Computed values

rhombohedral ordered CdS0.4Se0.6 (R-3m, No. 166) was studied in r2SCAN (remark: without LO-TO splitting), where its ω_max(Γ) equals 262 1/cm.
Within PBEsol, monoclinic Ba2CaWO6 (barium calcium tungsten oxide) (C2/m, No. 12) (remark: without LO-TO splitting) is found to have an ω_max(Γ) of 814 1/cm. When Ba2CaWO6 (I4/m) is measured, the highest zone-centre phonon is 834 cm⁻¹ (powder, Raman).
Within r2SCAN, Au2Se (P-3m1) (remark: without LO-TO splitting) is found to have an ω_max(Γ) of 140 1/cm.
Within PBEsol, orthorhombic Ca2BiSb2 (calcium bismuth antimonide) (Immm, No. 71) (remark: without LO-TO splitting) is found to have an ω_max(Γ) of 186 1/cm.
Within PET-OMat-S (machine-learned potential), monoclinic Ca2Fe2Ge2C (C2/m, No. 12) (remark: without LO-TO splitting) is found to have an ω_max(Γ) of 838 1/cm.
tetragonal intermetallic SrTaIr2Al (I-4m2, No. 119) was studied in PBEsol (remark: without LO-TO splitting), where its ω_max(Γ) equals 310 1/cm.
orthorhombic B5PAs2Sb2 (Imm2, No. 44) was studied in PBEsol (remark: without LO-TO splitting), where its ω_max(Γ) equals 707 1/cm.
alpha-AgGaO2 (R-3m, No. 166) was studied in r2SCAN (remark: without LO-TO splitting), where its ω_max(Γ) equals 670 1/cm. In experiments on AgGaO2 (R-3m), the highest zone-centre phonon is 674 cm⁻¹ (3-layer polytype, powder, Raman).
InAl4As3Bi2 (Imm2) was studied in PBEsol (remark: without LO-TO splitting), where its ω_max(Γ) equals 339 1/cm.
Within PET-OMAD-S (machine-learned potential), orthorhombic Al3InPAsSb2 (Amm2, No. 38) (remark: without LO-TO splitting) is found to have an ω_max(Γ) of 380 1/cm.
tetragonal V2S (vanadium sulfide) (P4/nmm, No. 129) was studied in r²SCAN+D3(BJ) (remark: without LO-TO splitting), where its ω_max(Γ) equals 398 1/cm.
Within HSE06, orthorhombic InGa2NAs2 (Imm2, No. 44) (remark: without LO-TO splitting) is found to have an ω_max(Γ) of 446 1/cm.
NaAgF6 (R-3) was studied in r2SCAN (remark: without LO-TO splitting), where its ω_max(Γ) equals 637 1/cm.
Within HSE06, tetragonal intermetallic FePdPt2 (P4/mmm, No. 123) (uniaxially strained by -1.5% along [110]) (remark: without LO-TO splitting) is found to have an ω_max(Γ) of 222 1/cm.
Within HSEsol, tetragonal intermetallic YCuTl5 (P4/mmm, No. 123) (cell parameters taken from YCuIn5) (remark: without LO-TO splitting) is found to have an ω_max(Γ) of 165 1/cm.
tetragonal Pb3GeSe4 (P4/mmm, No. 123) was studied in HSE06 (remark: without LO-TO splitting), where its ω_max(Γ) equals 163 1/cm.